First-principles data

According to HSE06, trigonal Eu3STe2 in #164 has a largest spin moment on one atom of 6.932 μB. According to r²SCAN, tetragonal ordered Sc0.5Ga0.5N in #123 has an energy of formation of -1.12 eV/atom. According to PBEsol, a sheet of Zr2TaTiSe8 (remark: doubtful) has a density of states within about 0.2 eV of the Fermi level of 0.355 states/eV per atom. According to PBEsol, rhombohedral TaGaK4Cl12 in #166 has a volume of 27.0 Å³/atom. According to rSCAN, ScMg2Se3F in P-6m2 (+3% biaxial strain in the (0001) plane, other dimensions held) has an energy relative to the unstrained cell of 20.12 meV/atom and a mean in-plane stress, positive in tension of 5.561 GPa. At the PBEsol level, NaLaPI in P4/mmm (remark: doubtful: the gap is so narrow that the bands may be inverted) shows a hole mass (harmonic mean over directions) of 0.202 m_e. At the r²SCAN level, SrAl2SnO6 in I-42m shows a lattice constant a of 5.282 Å, a lattice constant c of 7.402 Å, a density of 5.730 g/cm³ and a mean distance to the nearest neighbour of 1.981 Å. According to PBEsol, Li13Sn5 in P-3m1 (at 9 GPa) has a density of states within about 0.4 eV of the Fermi level of 0.164 states/eV per atom. At the r2SCAN+SOC level, rhombohedral Sr6Li2SbAsO12 in #148 (+0.8% biaxial strain in the (11-20) plane) shows a mean electron mass of 0.45 m_e. According to PBE, orthorhombic Zn4Cu2AuPt in #47 has a volume of 14.2 Å³/atom. According to PBE+D3(BJ), trigonal ReMoS2Te2 in #156 (-3% biaxial strain in the (0001) plane) has a strain normal to the (0001) plane of 2.143 %. At the PBE+D3 level, tetragonal Ga5NSb4 in #123 (remark: doubtful: it includes the strain energy of another functional's geometry) shows an energy of formation of 0.33 eV/atom. According to PBE, tetragonal Pb2ZrTiO6 (PZT 50/50) in #87 has a theoretical smallest direct gap of 2.246 eV. At the MACE-MPA-0 (machine-learned potential) level, tetragonal ordered Ga0.875Al0.125P in #115 (-1.2% biaxial strain in the (001) plane) shows a volume of 20.6 Å³/atom. According to PET-OMat-S+D3(BJ) (machine-learned potential), rhombohedral ordered GaTe0.5Se0.5 in #160 (remark: without LO-TO splitting) has a top optical phonon of 285 cm-1. At the MACE-MPA-0 (machine-learned potential) level, orthorhombic FeAsO4 (ferric arsenate) in #63 shows a lowest optical phonon at the zone centre (negative if imaginary) of 124.5 cm⁻¹. At the PET-OMAD-S (machine-learned potential) level, α-quartz silicon dioxide in #154 (+2% biaxial strain in the (0001) plane, other dimensions held) (remark: without LO-TO splitting) shows a top optical phonon of 1129 cm-1. When unstrained SiO2 (P3221) is measured, the highest zone-centre phonon is 1157 cm⁻¹ (1.5 K, infrared reflectivity fit). At the PBE0@PBE level, trigonal ZnHgCd2Se4 in #156 shows a theoretical smallest direct gap of 1.626 eV. At the GFN1-xTB (tight binding) level, rhombohedral SnGeSi4N8 in #160 (remark: without LO-TO splitting) shows a top optical phonon of 747 cm-1. At the PBE level, tetragonal BaSrTi2O6 (BST50) in #107 (-1.2% biaxial strain in the (001) plane) shows an energy relative to the unstrained cell of 3.121 meV/atom and a mean in-plane stress, positive in tension of -3.141 GPa. According to r²SCAN, trigonal Al3In3P2Sb4 in #156 (at 0.5 GPa) has a volume of 28.8 Å³/atom. At the MACE-MPA-0 (machine-learned potential) level, orthorhombic Ga2YN3 in #71 shows an energy of formation of -0.52 eV/atom. At the r2SCAN+D4 level, orthorhombic BiBaO2Cl in #63 shows a lowest optical phonon at the zone centre (negative if imaginary) of 79.10 cm⁻¹. At the PBEsol level, tetragonal CaTa2O6 (calcium metatantalate) in #136 shows a hole mass (harmonic mean over directions) of 2.498 m_e. At the r²SCAN level, WSnS4 in P-6m2 (+2.4% biaxial strain in the (0001) plane) (remark: doubtful: so small a gap may close between the k-points) shows a theoretical band gap of 0.04 eV. At the PBE+U level, Mg2NiAs2O8 in P21/c shows a lattice constant a of 5.369 Å, a lattice constant b of 8.408 Å, a lattice constant c of 9.099 Å and a β of the conventional cell of 120.2 °. At the HSE06 level, trigonal CdPbSe2 in #156 shows a theoretical smallest direct gap of 2.305 eV. According to PET-MAD-S 1.6 (machine-learned potential), ReO3-type molybdenum(VI) oxide in #221 has a shear modulus (Hill average) of 109.2 GPa, a Young's modulus (Hill average) of 279.5 GPa, an elastic constant C11 of 532.9 GPa, an elastic constant C12 of 50.14 GPa, an elastic constant C44 of 60.09 GPa and a Poisson's ratio (Hill average) of 0.279. At the LDA level, MoCoAl10 in R-3 (-0.5% uniaxial strain along [1-100]) shows a density of states within about 0.4 eV of the Fermi level of 0.457 states/eV per atom, an energy relative to the unstrained cell of 0.121 meV/atom and a uniaxial stress, positive in tension of -0.519 GPa. At the PET-OMat-S (machine-learned potential) level, MoSi2C3 in P3m1 (remark: without LO-TO splitting) shows a top optical phonon of 848 cm-1. At the PET-OMat-S (machine-learned potential) level, β-manganese dioxide in #136 (-1.5% biaxial strain in the (001) plane) shows a volume of 9.6 Å³/atom. When unstrained MnO2 (P42/mnm) is measured, the volume is 9.24 Å³/atom (diffraction). At the PBEsol level, rhombohedral ordered In0.4Ga0.6As in #160 shows a volume of 24.9 Å³/atom.